Simulation summary

CeAu2Cd (Fm-3m) | DFT (PBEsol) | volume: 21.2 Å³/atom
Al4AsS3 (I4/mmm), +1.2% uniaxial strain along [001] | HSE06 hybrid DFT | lowest optical phonon at the zone centre (negative if imaginary): -30.64 cm⁻¹
NaCuS (P63/mmc) | HSE03 | volume: 18.1 Å³/atom
HfSi2GeO8 (Cmm2), at 1.5 GPa | r2SCAN meta-GGA | static dielectric constant: 26.7
Bi3SbP4S4 (P1) | r2SCAN+D3(BJ) | mean distance from Bi to its 2 nearest neighbours: 2.644 Å
ZrNb3Pd4Ga4 (Cm) | DFT (PBEsol) | calculated band gap: 0.00 eV
Co2FeSi (Fm-3m) | r2SCAN+SOC | net magnetic moment: 1.49 μB/atom; vs measured: saturation moment per atom 1.5 μB (Heusler L2_1, low temperature magnetometry)
Hf2BTe (R-3m) | SCAN (remark: doubtful: it includes the strain energy of another functional's geometry) | formation energy: -0.74 eV/atom
AgCuZnSiTeSe3 (P1) | DFT-LDA | formation energy: -0.28 eV/atom
CaMgZn2Al (I-4m2), biaxial ε_∥ = +1.5%, (001) plane | DFT (PBEsol) | density of states within about 0.2 eV of the Fermi level: 0.488 states/eV per atom | mean in-plane stress, positive in tension: 1.106 GPa
Ta2WMo (Fm-3m) | OFR2 | volume: 16.5 Å³/atom
LaZnGa (P4/nmm) | r2SCAN meta-GGA | formation energy: -0.49 eV/atom
KZn2BO3Br2 (R32) | PBEsol+U | mean electron effective mass: 0.43 m_e
Ru2Ga3 (I4/mmm), -0.75% uniaxial strain along [100] | r2SCAN meta-GGA (remark: without LO-TO splitting) | highest zone-center phonon frequency: 240 cm-1
Ga4AlP3As2 (Imm2) | MACE-MPA-0 (machine-learned potential) (remark: without LO-TO splitting) | highest zone-center phonon frequency: 409 cm-1
Y2CBr2 (R-3m) | r2SCAN+D3(BJ) | lowest optical phonon at the zone centre (negative if imaginary): 79.54 cm⁻¹
CsTlTaSI5 (Imm2) | DFT-LDA (remark: doubtful: the cell and its end members may not have kept one structure) | energy of mixing from Cs2TaSI5 and Tl2TaSI5 in the I4mm structure: 3.639 meV/atom
YSc2Rh3 (P4/mmm) | DFT (PBEsol) | volume: 17.2 Å³/atom
Cu2AuIn (P4/mmm) | DFT (PBEsol) | lowest optical phonon at the zone centre (negative if imaginary): 59.24 cm⁻¹
Mg2Sn4Te2SSe3 (Cm) | MACE-MPA-0 (machine-learned potential) (remark: without LO-TO splitting) | highest zone-center phonon frequency: 240 cm-1
TiNbSb (I4mm) | PBEsol+DMFT | calculated band gap: 0.00 eV
3R-WS2 (R3m), at 1.5 GPa | r2SCAN+D3(BJ) | change in volume: -2.876 %
Cu2GeSTe2 (Imm2), +1.5% uniaxial strain along [001] | HSE06 hybrid DFT | calculated band gap: 0.00 eV
GaNbO4 (C2/m) | RS-DDH | calculated band gap: 5.79 eV